CdHgSeTe [R3m, no. 160], +3% biaxial strain in the (0001) plane | Stillinger-Weber (force field) (remark: without LO-TO splitting) | highest optical phonon frequency at Γ: 231 1/cm
indium orthoborate [Pmmn, no. 59] | GGA-PBE (remark: without LO-TO splitting) | highest optical phonon frequency at Γ: 1499 1/cm
TiSnO4 [Cmmm, no. 65] | GGA-PBEsol (remark: without LO-TO splitting) | highest optical phonon frequency at Γ: 760 1/cm
NiAs-type SnCu | GGA-PBEsol (remark: without LO-TO splitting) | highest optical phonon frequency at Γ: 238 1/cm
MoTaC2 [P-3m1, no. 164] | MACE-MPA-0 (machine-learned potential) (remark: without LO-TO splitting) | highest optical phonon frequency at Γ: 620 1/cm
In4GaAlSb6 [Cm, no. 8] | PET-MAD-S 1.6 (machine-learned potential) (remark: without LO-TO splitting) | highest optical phonon frequency at Γ: 296 1/cm
Hg6S5Se [P-3m1] | MACE-MPA-0 (machine-learned potential) (remark: without LO-TO splitting) | highest optical phonon frequency at Γ: 209 1/cm
rock-salt CrN [Fm-3m] | GGA-PBEsol (remark: not the ground state; without LO-TO splitting) | highest optical phonon frequency at Γ: 275 1/cm; vs measured: CrN (Fm-3m): highest zone-centre phonon = 403 cm⁻¹ (film, 300 K, far-infrared ellipsometry)
Si5CGe4 [Imm2, no. 44] | GFN1-xTB (tight binding) (remark: without LO-TO splitting) | highest optical phonon frequency at Γ: 600 1/cm
CoNi4Si10 [C2/m] | MACE-MPA-0 (machine-learned potential) (remark: without LO-TO splitting) | highest optical phonon frequency at Γ: 343 1/cm
Al4P2AsSb [P-42m, no. 111] | LDA (remark: without LO-TO splitting) | highest optical phonon frequency at Γ: 403 1/cm
ordered Zr0.5Ti0.5H [Pmmm, no. 47] | SevenNet-0 (machine-learned potential) (remark: without LO-TO splitting) | highest optical phonon frequency at Γ: 1483 1/cm